formula, space group, measured, method, remark, result
La2GaGe2, Amm2, -, r2SCAN, -, ΔEf -0.88 eV per atom
monoclinic CuMn₂H₄As₂O₁₀, P2₁/c, -, r2SCAN, -, maximum local moment m_max 4.15 μB; μ_0M_s 0.00 T; energy of the lowest non-ferromagnetic order relative to the ferromagnetic state -2 meV per magnetic atom
BeGeF4, P21/m, -, HSE06, -, calculated band gap Eg 6.63 eV
fcc LaH₃, -, density 5.26 g/cm³, r2SCAN+rVV10, -, density ρ 5.50 g/cm³; energy above the lowest-energy combination of other phases -32 meV/atom; energy of cohesion 3.51 eV per atom
orthorhombic CdIr₂B₂, Fddd, -, PBE, -, net magnetic moment μ 0.00 μB per atom
monoclinic CoCaN, P2₁/c, -, r2SCAN, the magnetic order is undecided, net magnetic moment μ 0.00 μB per atom
TiNiSi-type SnPtLa, -, volume 23.63 Å³/atom (diffraction), PBE, -, cell volume per atom 24.5 Å^3/atom
orthorhombic ZrCdSr₂O₅, Ima2, -, r2SCAN, -, cell volume per atom 15.7 Å^3/atom
delta′-Al₃Li, -, -, r2SCAN, -, calculated band gap Eg 0.00 eV
rhombohedral AlFeO₃, R3c, -, r2SCAN+U, -, density ρ 4.68 g/cm³; energy above the lowest-energy combination of other phases 27 meV/atom
MoSn2, I4/mcm, -, r2SCAN, -, net magnetic moment μ 0.00 μB per atom
Mo3Te3Se, R-3, -, r2SCAN+rVV10, -, density ρ 7.17 g/cm³; energy of cohesion 4.39 eV per atom; D(EF) 0.51 per eV per atom
rhombohedral TlSbTeSe, R3m, -, r2SCAN+rVV10, -, calculated band gap Eg 0.16 eV
cubic NiTlCl₃, Pm3̄m, -, r2SCAN+U, -, density ρ 5.40 g/cm³; energy above the lowest-energy combination of other phases 43 meV/atom
cubic CrLiC, F4̄3m, -, PBE, -, maximum local moment m_max 1.72 μB; μ_0M_s 0.79 T; modulus of the electron spin polarization P(EF) 7 %; energy of the lowest non-ferromagnetic order relative to the ferromagnetic state 56 meV per magnetic atom
Cr5S3Cl4, Cm, -, r2SCAN+rVV10, -, ΔEf -1.14 eV per atom
orthorhombic Pt₅IrCr₂, Cmmm, -, PBE, -, net magnetic moment μ 0.61 μB per atom
BaCa2BN3, P4/mmm, -, r2SCAN, -, density ρ 3.65 g/cm³; energy above the lowest-energy combination of other phases 172 meV/atom; energy of cohesion 4.83 eV per atom; D(EF) 0.06 per eV per atom
CsNaCu6S4, C2/m, -, r2SCAN, -, density ρ 5.02 g/cm³; energy of cohesion 3.61 eV per atom
antiperovskite RhFe₃N, Pm3̄m, net moment 1.66 μB/atom (from the saturation magnetisation), r2SCAN, -, maximum local moment m_max 2.74 μB; μ_0M_s 1.98 T; modulus of the electron spin polarization P(EF) 78 %; energy of the lowest non-ferromagnetic order relative to the ferromagnetic state 87 meV per magnetic atom
orthorhombic Ir₂Er₇Po₂, Imm2, -, r2SCAN, -, ΔEf -0.92 eV per atom
triclinic ordered Hg₀.₅Cd₀.₅P₄, P1̄, -, r2SCAN, -, cell volume per atom 21.1 Å^3/atom
trigonal ScCuSe₂, P3m1, -, PBE, -, cell volume per atom 21.3 Å^3/atom
tetragonal CdTl₂Te₄, I4̄, -, r2SCAN+rVV10, -, density ρ 6.81 g/cm³; energy above the lowest-energy combination of other phases 81 meV/atom; energy of cohesion 2.52 eV per atom